DFT results

W5Co3Pt2 (#123) was studied in DFT (PBE), where its electronic density of states near the Fermi level (within about 0.2 eV) equals 0.664 states/eV per atom.
WMoSe4 (#164) was studied in PET-MAD-S 1.6+D3(BJ) (machine-learned potential), where its volume equals 20.8 A^3/atom.
Within DFT (LDA), TiO2 (P3221) is found to have a volume of 15.2 A^3/atom. As measured, TiO2 (P42/mnm) has a volume of 10.38 Å³/atom (diffraction).
AlB3N4 (#6) was studied in GFN1-xTB (tight binding) (remark: doubtful), where its harmonic mean of the directional hole effective masses equals 1.313 m₀.
ZrS2 (P42/nmc) was studied in PET-OMAD-S (machine-learned potential), where its volume equals 20.1 A^3/atom.
YPd2Si2 (I4/mmm) was studied in DFT (PBEsol), where its (ρλ)_c equals 7.441 10⁻¹⁶ Ω m².
Zn2SeS (#156) (+2% [11-20] uniaxial strain, lateral dimensions fixed) was studied in DFT (PBE), where its calculated band gap Eg equals 1.46 eV.
Be2ZnCdO4 (#6) was studied in DFT (PBE), where its calculated minimum direct band gap equals 1.514 eV.
Within AM05, ZrTi4N5 (#87) is found to have a calculated band gap Eg of 0.00 eV.
Within DFT (PBEsol), Sn4S5SeTe2 (#8) is found to have a unit-cell edge length a of 13.23 Å, a unit-cell parameter b of 7.330 Å, a unit-cell parameter c of 7.819 Å, a theoretical density of 5.215 g/cm3, a mean nearest-neighbor separation of 2.644 Å and a β (conventional cell) of 125.5 °.
Within DFT (r2SCAN), B2SbAs (#6) is found to have an average of the 4 shortest interatomic distances from the Sb site of 2.233 Å.
RbMg4ScAs4 (#10) (ε_biax = +3% in the (001) plane) was studied in DFT (PBEsol), where its unit-cell edge length a equals 7.268 Å, its unit-cell parameter b equals 4.453 Å, its unit-cell parameter c equals 7.494 Å, its theoretical density equals 3.610 g/cm3, its mean nearest-neighbor separation equals 2.714 Å and its shortest Rb nearest-neighbour distance equals 3.164 Å.
Within MACE-MPA-0 (machine-learned potential), IrPt2NiSi4 (#6) (ε_biax = +1.5% in the (100) plane) is found to have a strain energy per atom of 5.969 meV atom⁻¹ and an average in-plane normal stress (+ tensile, − compressive) of 4.359 GPa.
Within DFT (PBE), YAlSe3 (R-3c) is found to have a calculated minimum direct band gap of 0.714 eV.
Within MACE-MPA-0 (machine-learned potential), ScCa2BiO6 (#123) is found to have an E_form of -2.38 eV atom⁻¹.
GaAl2P3 (#119) was studied in DFT (PBEsol), where its unit-cell edge length a equals 3.862 Å, its unit-cell parameter c equals 16.37 Å, its theoretical density equals 2.946 g/cm3, its mean nearest-neighbor separation equals 2.363 Å, its shortest Al nearest-neighbour distance equals 2.365 Å and its longest Al bond length in the first coordination shell equals 2.367 Å.